Simulation summary

According to GGA-PBEsol, BiF$_{6}$Tl (space group R$\bar{3}$, No. 148) ((10$\bar{1}$0) in-plane biaxial strain of +2.4%, no out-of-plane cell relaxation) has a static dielectric constant ε$_{0}$ of 9.
According to GGA-PBEsol, Br$_{3}$MgPZn$_{2}$ (space group Pm, No. 6) (with the lattice vectors of CdZn$_{2}$PBr$_{3}$) has a static dielectric constant ε$_{0}$ of 8.
According to GGA-PBEsol, Ag$_{3}$SSe$_{3}$V (space group R3m, No. 160) (remark: doubtful) has a static dielectric constant ε$_{0}$ of 7.
According to GGA-PBEsol, ordered Mg$_{0.25}$Cd$_{0.75}$S (space group P$\bar{4}$3m, No. 215) has a static dielectric constant ε$_{0}$ of 9.
According to GGA-PBEsol, MgHgZnTe3 (space group Cm) (remark: doubtful) has a static dielectric constant ε$_{0}$ of 13.
According to GGA-PBEsol, YAlP2 (space group P3m1) has a static dielectric constant ε$_{0}$ of 13.
At the GGA-PBEsol level, Al$_{2}$Ga$_{3}$N$_{3}$O$_{3}$ (space group Pmm2, No. 25) shows a static dielectric constant ε$_{0}$ of 9.
At the GGA-PBEsol level, O$_{6}$P$_{2}$Sr (space group P$\bar{3}$1m, No. 162) shows a static dielectric constant ε$_{0}$ of 10.
According to GGA-PBEsol, AgAlSiO4 (space group I-4) has a static dielectric constant ε$_{0}$ of 6.
According to GAM, MgAl2Se4 (space group I-42m) has a static dielectric constant ε$_{0}$ of 8.
At the GGA-PBEsol level, Sc8Se7S5 (space group C2) (remark: doubtful) shows a static dielectric constant ε$_{0}$ of 24.
At the GGA-PBEsol level, Cl$_{3}$InK (space group R3, No. 146) ((0001)-plane biaxial strain: +1%) shows a static dielectric constant ε$_{0}$ of 10.
According to r²SCAN, CaN$_{2}$Ti (space group P4/nmm, No. 129) (remark: doubtful: two programs disagree under PBEsol) has a static dielectric constant ε$_{0}$ of 29.
At the r²SCAN level, Be$_{3}$S$_{2}$Se$_{2}$Zn (space group R3m, No. 160) ((0001)-plane biaxial strain: -1.5%) shows a static dielectric constant ε$_{0}$ of 8.
According to GGA-PBEsol, Ba$_{4}$BrClP$_{2}$ (space group P2/m, No. 10) (remark: doubtful) has a static dielectric constant ε$_{0}$ of 17.
Experiment gives unstrained SZn (β, F-43m) a static permittivity of 8.3. At the GGA-PBEsol level, 10H-SZn (space group P6$_{3}$mc, No. 186) ((0001)-plane biaxial strain: -1.6%) shows a static dielectric constant ε$_{0}$ of 9.
At the GGA-PBEsol level, H$_{6}$IrKPb (space group F$\bar{4}$3m, No. 216) shows a static dielectric constant ε$_{0}$ of 26.
At the GGA-PBEsol level, K$_{3}$RbSeTe (space group R3m, No. 160) shows a static dielectric constant ε$_{0}$ of 6.
At the r2SCAN+D3(BJ)-ATM level, Si2S3O (space group C2) shows a static dielectric constant ε$_{0}$ of 6.
At the r²SCAN level, BaCu2GeS4 (space group P3121) (+0.8% biaxial strain in the (0001) plane) shows a static dielectric constant ε$_{0}$ of 10.
At the GGA-PBEsol level, AlNaSe$_{2}$SnTe$_{2}$ (space group C2, No. 5) shows a static dielectric constant ε$_{0}$ of 10.
At the r²SCAN level, KCuCl2 (space group R-3m) (-1% biaxial strain in the (0001) plane) shows a static dielectric constant ε$_{0}$ of 3.
At the GGA-PBEsol level, AlCd$_{2}$In$_{3}$O$_{8}$ (space group R$\bar{3}$m, No. 166) (remark: doubtful) shows a static dielectric constant ε$_{0}$ of 11.
At the r2SCAN+D3(BJ) level, AlO$_{6}$ScW (space group P$\bar{3}$1c, No. 163) shows a static dielectric constant ε$_{0}$ of 35.
According to r²SCAN, AlBeInSe$_{3}$Te (space group P1, No. 1) (P = 3 GPa) has a static dielectric constant ε$_{0}$ of 9.
At the GGA-PBEsol level, Sr2TiGeO6 (space group Fm-3m) shows a static dielectric constant ε$_{0}$ of 39.
According to GGA-PBEsol, GeMgO$_{8}$P$_{2}$ (space group C2/m, No. 12) has a static dielectric constant ε$_{0}$ of 9.
According to GGA-PBEsol, Ba2ZrPbO6 (space group Fm-3m) has a static dielectric constant ε$_{0}$ of 51.
According to r²SCAN, CdMg$_{3}$S$_{2}$Te$_{2}$ (space group Cmm2, No. 35) has a static dielectric constant ε$_{0}$ of 8.
In experiments on unstrained LaNbO4 (C2/c), the static permittivity is 19.3 (powder, microwave dielectric measurement). At the GGA-PBEsol level, fergusonite LaNbO4 (space group C2/c) (+2% biaxial strain in the (010) plane, other dimensions held) shows a static dielectric constant ε$_{0}$ of 27.
According to GGA-PBEsol, FInMoO$_{4}$ (space group C2/m, No. 12) (P = 1.5 GPa) has a static dielectric constant ε$_{0}$ of 7.
According to GGA-PBEsol, At$_{4}$Cs$_{3}$Fr (space group Im$\bar{3}$m, No. 229) has a static dielectric constant ε$_{0}$ of 8.